First-principles data

SrCaVO4 (strontium calcium vanadium oxide) (space group I4mm), -2.4% strain along [001], no Poisson relaxation
functional: DFT-PBEsol
remark: doubtful
E_strain: 6.185 meV atom⁻¹

InSb (indium antimonide) (space group Immm)
functional: SCAN
remark: doubtful: it includes the strain energy of another functional's geometry
formation energy from the elements: -0.03 eV/atom
observed: InSb (F-43m): formation enthalpy -30.5 kJ/mol

TlMnF3 (thallium manganese fluoride) (space group Pm-3m), uniaxial strain ε = +0.75% along [001]
functional: TPSS
remark: doubtful
average electron effective mass: 0.48 mₑ

SrSiP2 (space group P3m1)
functional: DFT (LDA)
formation energy from the elements: -0.17 eV/atom

CePd2Si2 (cerium palladium silicide) (space group I4/mmm)
functional: DFT-PBEsol
magnetization M: 0.06 Bohr magnetons per atom

intermetallic Zr2VWMn4 (space group R-3m)
functional: PET-OMat-S (machine-learned potential)
formation energy from the elements: -0.09 eV/atom

intermetallic NiAl2 (space group P-3m1)
functional: PET-OMat-S (machine-learned potential)
volume per atom: 13.8 A^3/atom

Li2NbBiO6 (lithium niobium bismuth oxide) (space group R-3)
functional: r²SCAN+rVV10
remark: without LO-TO splitting
top zone-centre optical mode: 779 cm^-1

Sc5SbSe2Te7 (space group P3m1)
functional: r²SCAN+D3(BJ)
crystallographic density Dx: 5.360 g cm⁻³
average nearest-neighbor distance: 2.844 Å
unit-cell edge length a: 4.073 Å
lattice constant c: 30.14 Å
mean Sc-site bond distance (CN = 6): 2.880 Å

ordered Sn0.25Si0.25Ge0.5 (space group P3m1), ordered, space group P3m1, 100% unlike pairs
functional: DFT-r2SCAN
remark: doubtful: it includes the strain energy of another functional's geometry
total-energy difference E − E(ordered P31m): 2.227 meV atom⁻¹

layered perovskite Sr2MoO4, at p = 6 GPa
functional: PET-OMAD-S (machine-learned potential)
volume per atom: 13.2 A^3/atom

Sc4InAl2GaN8 (space group P2/m), uniaxial strain ε = -1% along [010]
functional: DFT-PBEsol
volume per atom: 10.4 A^3/atom